With DFT-PBEsol, we obtain for a (001) slab of rocksalt BaSe [#225] (slab thickness = 16.4 Å) a theoretical E_gap of 1.72 eV. Experiment gives bulk BaSe (Fm-3m) a band gap of 3.58 eV.
With DFT (LDA), we obtain for the (010) surface of MgCd2C3N6 [C2/m] (5.2 Å film) a theoretical E_gap of 2.08 eV.
Calculations on a (110)-oriented film of LiZnP (≈8 Å thick, Li → Ag substitution at the outermost Li sites) with DFT-PBEsol yield a theoretical E_gap of 0.40 eV.
Calculations on a two-dimensional structure of WMoSe3Te [#10] (2L) with PBE+D3(BJ) yield a theoretical E_gap of 1.16 eV.